{"compound": "ZrCuSn intermetallic", "space_group": "P31m, No. 157", "method": "HSE06", "density of states within about 0.4 eV of the Fermi energy [states/eV per atom]": 0.340}
{"compound": "CN", "space_group": "Pnnm, No. 58", "system": "Be substitutional on N, 1 of 16 replaced", "method": "GGA-PBEsol", "remark": "doubtful: the moment doesn't fit the electron count, so bands are partly filled on this k-mesh", "total spin magnetic moment of the cell [μB]": 0.874, "maximum site-projected spin moment [μB]": 0.148}
{"compound": "beta-ZrSi", "space_group": "Cmcm", "system": "Al substituting for Si, 1 in 12", "method": "GGA-PBEsol", "density of states within about 0.4 eV of the Fermi energy [states/eV per atom]": 0.318}
{"compound": "Ga6P4AsSb", "space_group": "P3m1, No. 156", "system": "neutral P monovacancy (site 4 of 4), periodic cell with 36 atoms", "method": "r²SCAN", "remark": "doubtful", "total spin magnetic moment of the cell [μB]": 1, "maximum site-projected spin moment [μB]": 0.106}
{"compound": "ordered Ba0.5Sr0.5LaVO4", "space_group": "Amm2, No. 38", "method": "r²SCAN", "V/N [Å^3/atom]": 13.9}
{"compound": "CaWO4 (calcium tungstate)", "space_group": "I4_1/a, No. 88", "system": "Zr substitutional on Ca, doped with 25% zirconium", "method": "MS0", "remark": "doubtful: the moment doesn't fit the electron count, so bands are partly filled on this k-mesh", "total spin magnetic moment of the cell [μB]": 1.259, "maximum site-projected spin moment [μB]": 0.708}
{"compound": "ZrSiO4 (zirconium silicate)", "space_group": "I4_1/amd, No. 141", "system": "Bi substitutional on Si, 1 of 8 replaced", "method": "r2SCAN+D3(BJ)-ATM", "ΔE_sub [eV]": 9.61}
{"compound": "YbNiGa", "space_group": "Pnma", "system": "(001) surface, 11.0 Å film", "method": "r²SCAN", "WF [eV]": 2.68}
{"compound": "CrMn2Ni intermetallic", "space_group": "Fm-3m, No. 225", "method": "r²SCAN", "remark": "doubtful", "Voigt–Reuss–Hill shear modulus [GPa]": 55.29, "E_Hill [GPa]": 145.8, "stiffness matrix element C11 [GPa]": 174.1, "stiffness matrix element C12 [GPa]": 113.2, "stiffness matrix element C44 [GPa]": 82.35, "ν (Hill average)": 0.318}
{"compound": "MgMn2O8 (magnesium manganese oxide)", "space_group": "P-3m1, No. 164", "method": "r2SCAN+D3(BJ)", "V/N [Å^3/atom]": 13.4}
{"compound": "ordered PbS0.25Se0.5Te0.25(1 1 0) surface", "space_group": "P4/mmm, No. 123", "system": "film thickness 6.2 Å", "method": "r²SCAN", "valence band maximum below the vacuum level [eV]": 4.36}
{"compound": "LaAg5 intermetallic", "space_group": "F-43m, No. 216", "system": "neutral N interstitial defect, 24-atom cell, La-rich growth conditions", "method": "r²SCAN", "formation enthalpy [eV]": 0.93}
{"compound": "CV2", "space_group": "P-3m1, No. 164", "system": "F substitutional on C, 1 of 9 replaced", "method": "PET-MAD-S 1.6 (machine-learned potential)", "ΔE_sub [eV]": -0.76}
{"compound": "Al5NP4", "space_group": "I-4, No. 82", "system": "neutral Al monovacancy (next to 1 N), periodic cell with 30 atoms", "method": "LAK", "total spin magnetic moment of the cell [μB]": 1, "maximum site-projected spin moment [μB]": 0.244}
{"compound": "TiIrCoGe (titanium iridium cobalt germanide)", "space_group": "I-4m2, No. 119", "system": "neutral Ge on the Co site, 32-site supercell, all Δμ = 0 relative to the elemental phases", "method": "LDA", "remark": "doubtful: it includes the strain energy of another functional's geometry", "formation enthalpy [eV]": 1.76}
{"compound": "U2Co2Sn", "space_group": "P4/mbm", "system": "(100) surface, 10.8 Å film", "method": "GGA-PBEsol", "density of states within about 0.2 eV of the Fermi energy [states/eV per atom]": 1.960, "spin polarization around the Fermi energy [%]": 36.79, "maximum site-projected spin moment [μB]": 1.772}
{"compound": "RuTlTeO6", "space_group": "P312, No. 149", "method": "GGA-PBEsol", "unit-cell parameter a [angstrom]": 5.256, "unit-cell edge length c [angstrom]": 5.091}
{"compound": "1T-TaS2", "space_group": "P-3m1", "method": "rev-vdW-DF2", "V/N [Å^3/atom]": 19.1, "expt.": "TaS2 (Fmm2): volume 35.06 Å³/atom (diffraction)"}
{"compound": "Hf2ZrTiN4", "space_group": "P3m1", "method": "GGA-PBEsol", "stiffness matrix element C33 [GPa]": 580.5, "stiffness matrix element C44 [GPa]": 115.0, "ν (Hill average)": 0.256, "longitudinal wave velocity of the polycrystalline aggregate [km s⁻¹]": 6.837, "aggregate shear-wave velocity VS [km s⁻¹]": 3.917, "ΘD (elastic) [K]": 582.4}
{"compound": "Pd2Ge3 (palladium germanide)", "space_group": "Pnma, No. 62", "method": "r2SCAN+rVV10", "density of states within about 0.4 eV of the Fermi energy [states/eV per atom]": 0.227}
{"compound": "Ti4CrWGa4", "space_group": "P4/m", "method": "MACE-MPA-0 (machine-learned potential)", "V/N [Å^3/atom]": 15.9}
{"compound": "Mg4SeO3", "space_group": "Pm-3m, No. 221", "method": "HSE06", "calculated band-gap energy [eV]": 4.67}
{"compound": "LiNbO3", "space_group": "Pm", "system": "N substituting for O (2-fold site), 1 in 18", "method": "GGA-PBEsol", "total spin magnetic moment of the cell [μB]": 1, "maximum site-projected spin moment [μB]": 0.467}
{"compound": "PdAu4Ag4 intermetallic", "space_group": "I4/mmm, No. 139", "system": "(1 0 0) facet, film thickness 8.6 Å", "method": "AM05", "WF [eV]": 4.36}
{"compound": "Mn6FeCo5 intermetallic", "space_group": "Immm, No. 71", "system": "(0 0 1) facet, film thickness 17.8 Å", "method": "r²SCAN", "net spin moment [μB/atom]": 2.48}
{"compound": "chalcopyrite ZnGeSb2", "system": "neutral Zn monovacancy, 32-site supercell, all Δμ = 0 relative to the elemental phases", "method": "HSE06", "remark": "doubtful: it includes the strain energy of another functional's geometry", "formation enthalpy [eV]": 1.92}
{"compound": "φ-AgIn2", "system": "Ir substitutional on In, 1 of 16 replaced", "method": "GGA-PBEsol", "ΔE_sub [eV]": 0.92}
{"compound": "PtAl3 intermetallic", "space_group": "Cmcm, No. 63", "system": "neutral Pt monovacancy, 32-atom cell, Al-rich growth conditions", "method": "r²SCAN", "formation enthalpy [eV]": 1.32}
{"compound": "Hf3Nb3TiC7 (hafnium niobium titanium carbide)", "space_group": "Cm, No. 8", "system": "neutral Hf monovacancy (site 3 of 3), 42-site supercell, all Δμ = 0 relative to the elemental phases", "method": "r2SCAN+SOC", "remark": "doubtful: it includes the strain energy of another functional's geometry", "formation enthalpy [eV]": 7.98}
{"compound": "RbMg4Sb3 (rubidium magnesium antimonide)", "space_group": "R-3m, No. 166", "system": "neutral Sb monovacancy (8-fold site), 32-site supercell, all Δμ = 0 relative to the elemental phases", "method": "PET-OMat-S (machine-learned potential)", "formation enthalpy [eV]": 2.59}
{"compound": "Mn5Si (manganese silicide)", "space_group": "P-62m, No. 189", "system": "neutral Si on the Mn site (next to 10 Mn and 2 Si), 36-atom cell, Mn-rich growth conditions", "method": "LDA", "remark": "doubtful: it includes the strain energy of another functional's geometry", "formation enthalpy [eV]": 0.23}
{"compound": "SrLa2O4 (strontium lanthanum oxide)", "space_group": "Fd-3m, No. 227", "system": "Sc substitutional on La, 1 of 8 replaced", "method": "r²SCAN", "ΔE_sub [eV]": -0.19}